{"compound": "cubic zinc telluride", "observed": "volume = 28.08 Å³/atom (diffraction)", "method": "BLYP", "volume [Å³ per atom]": 31.6}
{"compound": "CsRbHCl", "space_group": "R3m", "system": "+1.6% biaxial strain in the (0001) plane, other dimensions held", "method": "DFT-r2SCAN", "energy relative to the unstrained cell [meV/atom]": 1.409, "mean in-plane stress, positive in tension [GPa]": 0.394}
{"compound": "La2AlGe", "space_group": "#38", "method": "DFT-HSE06", "density of states within about 0.2 eV of the Fermi level [states/eV per atom]": 0.740, "mean Fermi velocity [10⁵ m/s]": 3.152}
{"compound": "TiNiCo4", "space_group": "#216", "method": "DFT-PBEsol", "magnetic moment [μB per atom]": 0.88}
{"compound": "Li6TeO6", "space_group": "R-3", "method": "DFT-HSE06", "calculated smallest direct gap [eV]": 5.461}
{"compound": "LaSn3P4", "space_group": "#221", "method": "HLE17", "remark": "doubtful", "density of states within about 0.4 eV of the Fermi level [states/eV per atom]": 0.370}
{"compound": "MnPt4", "space_group": "#87", "method": "mBEEF", "remark": "not the ground state", "calculated band gap [eV]": 0.00}
{"compound": "CoAl4", "space_group": "R-3m", "observed": "CoAl4 (γ): formation enthalpy = -161 kJ/mol, or -0.334 eV/atom", "method": "PET-OMat-S (machine-learned potential)", "formation energy [eV per atom]": -0.12}
{"compound": "ordered In0.25Ga0.75As0.5Sb0.5", "space_group": "#160", "system": "ε_biax = -1.5% in the (11-20) plane", "method": "DFT-PBEsol", "volume [Å³ per atom]": 26.5}
{"compound": "InAl2PAs2", "space_group": "#156", "system": "-1% uniaxial strain parallel to [0001]", "method": "DFT-PBEsol", "remark": "without LO-TO splitting", "highest zone-center phonon [cm⁻¹]": 419}
{"compound": "Ti6Al2N", "space_group": "#225", "method": "MACE-MPA-0 (machine-learned potential)", "lowest optical phonon at the zone centre (negative if imaginary) [cm⁻¹]": 137.9}
{"compound": "Ba2ScAuO6", "space_group": "Fm-3m", "method": "DFT-r2SCAN", "formation energy [eV per atom]": -2.32}
{"compound": "ScLiGa2", "space_group": "R-3m", "system": "on the lattice of ScCuGa2", "method": "DFT-HSE06", "calculated band gap [eV]": 0.00}
{"compound": "Rh2CdPb3", "space_group": "#69", "method": "mBEEF", "density of states within about 0.2 eV of the Fermi level [states/eV per atom]": 0.714}
{"compound": "YGeS", "space_group": "#129", "method": "PET-MAD-S 1.6 (machine-learned potential)", "lowest optical phonon at the zone centre (negative if imaginary) [cm⁻¹]": 70.12}
{"compound": "MgNaAgSnS4", "space_group": "#82", "system": "+2.4% [001] uniaxial strain, lateral dimensions fixed", "method": "DD-RSH-CAM", "calculated band gap [eV]": 3.32}